Formula & Space group & System & Functional & Calculated band-gap energy [eV] & measured \\
\hline
2H-SnS2 & P-3m1 & - & GW (G0W0 from PBE) & 1.96 & band gap = 2.22 eV (single crystal, n-type, grown by chlorine vapor transport) \\
MgAl$_2$GeN$_4$ & I-4 & keeping the MgGa$_2$GeN$_4$ lattice & HSE06@PBE & 4.00 & - \\
magnesium oxide (MgO) & Fm-3m & under 12 GPa pressure & HSEsol & 7.14 & MgO (Fm-3m) at ambient pressure: band gap = 7.8 eV (direct) \\
WTaCSi & P3m1 & keeping the WMoCSi lattice & LDA & 0.00 & - \\
ordered AlP$_{0.5}$As$_{0.5}$ & P3m1 & - & HSE06 & 2.44 & - \\
zinc-blende beryllium sulfide & - & - & GW (G0W0 from LDA) & 4.57 & band gap = 5.5 eV \\
B3 aluminum arsenide & - & uniaxial ε_[111] = -3%, ε$_⊥$ = 0 & TASK & 2.16 & unstrained AlAs (F-43m): band gap = 2.16 eV (approximate) \\
rutile ZnF2 & P42/mnm & - & PBE & 3.49 & band gap = 7.0 eV \\
indium antimonide (InSb) & F-43m & keeping the GaSb lattice & r2SCANh & 1.59 & unstrained InSb (cubic, F-43m): band gap = 0.18 eV (300 K) \\
iridium disulfide (IrS$_2$) & P4$_2$/mnm & - & LDA & 0.00 & IrS2 (Pnma): optical gap = 0.9 eV (300 K, direct) \\
rock-salt SrTe & Fm-3m & - & HSE06 & 2.39 & smallest direct gap = 3.6 eV (optical spectroscopy) \\
galena (lead sulfide) & - & -1.5% biaxial strain parallel to (111) & PBEsol & 0.00 & unstrained PbS (galena, Fm-3m): band gap = 0.4 eV \\
zinc-blende cadmium selenide & - & +0.5% biaxial strain parallel to (001) & PBE & 0.58 & unstrained CdSe (sphalerite, F-43m): band gap = 1.7 eV (300 K, direct) \\
CoTi$_2$ & Fm-3m & - & PW91 & 0.00 & CoTi2 (Fd-3m): band gap = 0 eV (a metal, no gap) \\
indium (In) & I4/mmm & - & r2SCAN & 0.00 & band gap = 0 eV (a metal, no gap) \\
B$_8$PN$_7$ & P3m1 & - & HSE06@PBE & 4.29 & - \\
NbSiC2 & P3m1 & - & r2SCAN & 0.00 & - \\
hawleyite (cadmium sulfide) & - & under 2 GPa pressure & LDA & 0.91 & CdS (zincblende, F-43m) at ambient pressure: band gap = 2.4 eV (300 K, direct) \\
TiPdSi & F-43m & - & GW (G0W0 from PBEsol) & 0.96 & - \\
CuAu-ordered In$_{0.5}$Ga$_{0.5}$P & P-4m2 & -1.5% biaxial strain parallel to (001) & PBEsol & 0.96 & unstrained In0.5Ga0.5P (phase not stated): band gap = 1.8 eV \\
YAlN$_2$ & P4/nmm & - & PBE & 0.39 & - \\
ordered Sc$_{0.5}$Al$_{0.5}$N & P-4m2 & -2.4% biaxial strain parallel to (001) & PBE & 2.22 & - \\
AlPO4 & I-4 & at 8 GPa & PBEsol & 6.14 & AlPO4 (phase not stated) at ambient pressure: optical gap = 8.1 eV \\
rock-salt niobium carbide & - & uniaxial ε_[110] = +2.4%, ε$_⊥$ = 0 & r2SCAN & 0.00 & unstrained NbC (NaCl type, Fm-3m): band gap = 0 eV (a metal, no gap) \\